First-principles data

MoB2 (molybdenum diboride) (Pmmn)
functional: PBEsol
formation energy from the elements: -0.39 eV per atom
measured: MoB2 (hexagonal, P6/mmm): formation enthalpy -96.2 kJ/mol (298 K)

In2YKI2Cl4 (P1)
functional: PBEsol
bulk modulus B_0: 9 GPa

Hf4CoAg (P4/mmm)
functional: WC
magnetic moment per atom: 0.09 μB per atom

AlAuS2 (R-3m), +2% biaxial strain in the (0001) plane
functional: PET-MAD-S 1.6 (machine-learned potential)
cell volume per atom: 20.1 Å^3/atom

Zn3AuRh2 (Cmmm)
functional: PBEsol
Debye temperature from elastic constants: 338.7 K

NbPd2Al (P4/mmm)
functional: r2SCAN
a: 2.873 Å
unit cell dimension c: 7.314 Å
calculated density: 9.155 g/cm^3
mean nearest-neighbour distance: 2.657 Å
Nb–neighbour distance averaged over the 12 closest atoms: 2.885 Å

Ag3SbSe3 (R3c)
functional: mTASK
electron band mass: 0.43 m₀

In2LaCsI6 (R3), -0.8% biaxial strain in the (0001) plane
functional: PBEsol
strain energy per atom: 0.251 meV per atom
average of the two in-plane principal stresses (tension taken as positive): -0.103 GPa

Ga2InN3 (I-4m2), +3% uniaxial strain along [001]
functional: PBEsol
strain energy per atom: 4.962 meV per atom
uniaxial stress (tension positive): 4.416 GPa

AgAlS2 (silver thioaluminate) (P-4m2), at 1.5 GPa
functional: rev-vdW-DF2
calculated lowest direct bandgap: 1.491 eV
measured: AgAlS2 (I-42d) at ambient pressure: band gap 3.13 eV (single crystal, room-temperature gap)

CsFeF6 (R-3m), on the lattice of FrFeF6
functional: r2SCAN
lowest Γ-point phonon frequency excluding acoustic modes (imaginary reported as negative): -27.29 cm^-1

ZnCaSrAs2 (Cmc2_1), +1.6% biaxial strain in the (100) plane
functional: r2SCAN
calculated lowest direct bandgap: 1.041 eV

GaInSSe (P6_3mc), +0.75% shear strain between [1-100] and [0001]
functional: MACE-MPA-0+D3(BJ) (machine-learned potential)
strain energy per atom: 0.048 meV per atom
shearing stress: 0.078 GPa

CoCu2Ba2O2S2 (I4/mmm), at 6 GPa
functional: PBEsol
lowest Γ-point phonon frequency excluding acoustic modes (imaginary reported as negative): 85.85 cm^-1

YRhSi (P4/nmm)
functional: r2SCAN
bulk modulus B_0: 112 GPa

CaSrCs2Br6 (Fm-3m)
functional: MACE-MPA-0 (machine-learned potential)
bulk modulus B_0: 19 GPa